Simulation summary

Crystal & Space group & Case & experiment & Functional & Remark & Result \\
\hline
Ge$_2$SiC & P$\bar{6}$m2, no. 187 & P = 4 GPa & - & DFT (LDA) & - & volume per atom 16.2 Å³/atom \\
TiVO$_4$ & Cm, no. 8 & - & - & DFT-PBE & - & minimum first-shell distance around V 1.713 Å; d$_{max}$ from V to its first coordination shell 2.122 Å \\
Hg$_2$PBr & P3m1, no. 156 & - & - & PBEsol+D3(BJ) & - & D(E) averaged from about 0.2 eV below to about 0.2 eV above E$_F$ 0.271 states/eV per atom; average band velocity magnitude at E$_F$ 6.745 10⁵ m/s \\
MoNbTe$_4$ & - & two-dimensional structure, in the MoReTe$_4$ lattice & - & DFT-PBE & - & work function φ 4.90 eV \\
HfTiTa$_2$Nb$_2$C$_6$ & P3m1, no. 156 & +2.4% [0001] uniaxial strain & - & PET-OMat-S (machine-learned potential) & - & strain-induced change in total energy 7.503 meV per atom; uniaxial stress σ (positive in tension) 8.912 GPa \\
Na$_3$LiS$_4$ & P$\bar{3}$m1, no. 164 & under biaxial strain of -1.2% in the (0001) plane & - & PET-MAD-S 1.6+D3(BJ) (machine-learned potential) & - & strain-induced change in total energy 1.639 meV per atom; ⟨σ$_∥$⟩ (tension positive) -1.133 GPa \\
Cu3Au-type PtCu$_3$ & - & P = 5 GPa & - & DFT-PBE & - & directionally averaged bare plasma frequency 6.579 eV; direction-averaged ρλ 8.934 10⁻¹⁶ Ω m² \\
Y$_2$RhZn & P4/mmm, no. 123 & under biaxial strain of +3% in the (001) plane, other dimensions fixed & - & WC & - & D(E) averaged from about 0.2 eV below to about 0.2 eV above E$_F$ 0.727 states/eV per atom; strain-induced change in total energy 22.29 meV per atom; ⟨σ$_∥$⟩ (tension positive) 5.332 GPa \\
Mn3Fe3GaGe & P4mm & - & - & WC & doubtful: it includes the strain energy of another functional's geometry & E$_{form}$ -0.08 eV per atom \\
SnSi$_3$Ge$_4$ & Pmm2, no. 25 & under biaxial strain of +2% in the (001) plane & - & DFT (LDA) & - & frequency of the lowest Γ-point optical mode (negative values denote imaginary frequencies) 59.31 1/cm \\
Sc$_2$Ge$_2$Te$_5$ & P$\bar{3}$m1, no. 164 & - & - & rev-vdW-DF2 & - & m$_h$* (harmonic average over directions) 0.676 m_0 \\
LaI$_2$ (lanthanum diiodide) & - & two-dimensional structure & - & PW91 & - & work function φ 3.98 eV \\
TaW$_3$Se$_8$ & Pmm2, no. 25 & - & - & GFN1-xTB (tight binding) & - & theoretical bandgap energy 0.00 eV \\
MgZn2S2Te & Imm2 & - & - & MACE-MPA-0 (machine-learned potential) & - & bulk elastic modulus 51 GPa \\
FeGa$_2$Te$_4$ & P$\bar{4}$2m, no. 111 & under biaxial strain of +3% in the (001) plane & - & SevenNet-0 (machine-learned potential) & not the ground state & volume per atom 32.0 Å³/atom \\
InGa4As5 & I-4 & - & - & DFT-r2SCAN & - & m$_e$* 0.04 m_0 \\
AlB3N3P & Cm & +3% biaxial strain in the (001) plane, other dimensions held & - & GFN1-xTB (tight binding) & - & theoretical lowest direct band-gap energy E$_{dir}$ 0.713 eV \\
delafossite cuprous aluminate & R$\bar{3}$m, no. 166 & - & electronic permittivity = 5.1 (single crystal, in the basal plane, fit to refractive-index dispersion from interference fringes) & DFT (LDA) & - & frequency of the lowest Γ-point optical mode (negative values denote imaginary frequencies) 155.8 1/cm; ε$_∞$ (isotropic average) 5.599; directionally averaged long-wavelength refractive index 2.366; optical anisotropy Δn (n$_e$ − n$_o$) -0.355 \\
Sr$_2$Ni$_2$O$_5$ & Pbam, no. 55 & - & - & PBE+U & - & largest single-site spin moment (m$_{max}$) 1.470 Bohr magnetons \\
TaNbP$_2$ & Imm2, no. 44 & +1% [100] uniaxial strain & - & DFT-PBE & - & volume per atom 16.0 Å³/atom \\
CaMgMn$_2$Bi$_4$ & Pmm2, no. 25 & P = 6 GPa & - & DFT (LDA) & - & D(E) averaged from about 0.2 eV below to about 0.2 eV above E$_F$ 0.566 states/eV per atom; largest single-site spin moment (m$_{max}$) 2.991 Bohr magnetons \\
YCl3 & P63/m & -0.8% uniaxial strain along [0001] & unstrained YCl3 (C2/m): volume = 31.05 Å³/atom (diffraction) & DFT-r2SCAN & - & volume per atom 24.2 Å³/atom \\
KScNb2O6 & P4/mmm & - & - & DFT-PBE & - & D(E) averaged from about 0.2 eV below to about 0.2 eV above E$_F$ 0.509 states/eV per atom \\
monoclinic WO3 & P21/c & -1.6% uniaxial strain along [001] & unstrained WO3 (P21/c): electron mass = 0.9 m_e (298 K, approximate value) & DFT-PBE & doubtful: the cells may differ in a second way, such as a distortion that only some of them made, so their differences needn't come from the stated change & m$_e$* 0.41 m_0 \\
Zn$_3$S$_2$Se & Imm2, no. 44 & - & - & Stillinger-Weber (force field) & - & volume per atom 21.0 Å³/atom \\
defect chalcopyrite HgGa2Se4 & I-4 & - & band gap = 1.95 eV (defect chalcopyrite, 298 K) & HSE06@PBE & - & theoretical bandgap energy 1.78 eV \\
WMoIrCu & Pmm2 & - & - & DFT-PBEsol & - & D(E) averaged from about 0.2 eV below to about 0.2 eV above E$_F$ 0.663 states/eV per atom; average band velocity magnitude at E$_F$ 4.114 10⁵ m/s; directionally averaged bare plasma frequency 5.028 eV; direction-averaged ρλ 9.392 10⁻¹⁶ Ω m² \\
bcc vanadium & - & under biaxial strain of +0.5% in the (110) plane & unstrained V (Im-3m): volume = 13.73 Å³/atom (diffraction) & EAM (force field) & - & volume per atom 14.0 Å³/atom \\
AgInP$_2$C$_2$ & P$\bar{3}$m1, no. 164 & P = 3 GPa & - & DFT-PBE & - & theoretical bandgap energy 0.00 eV \\
Ca$_3$CrN$_3$ & P6$_3$/m, no. 176 & P = 5 GPa & - & DFT-r2SCAN & doubtful & D(E) averaged from about 0.4 eV below to about 0.4 eV above E$_F$ 0.341 states/eV per atom; spin polarization near E$_F$ 63.18 % \\
W$_2$MoS$_3$Se$_3$ & - & two-dimensional structure, uniaxial strain of +2.4% in the sheet plane, transverse to the shortest primitive vector, no Poisson relaxation & - & HSE06@PBE & - & theoretical bandgap energy 2.19 eV \\
Pb$_3$GeSe$_4$ & - & two-dimensional structure & - & DFT (LDA) & doubtful & VBM depth below vacuum 4.14 eV \\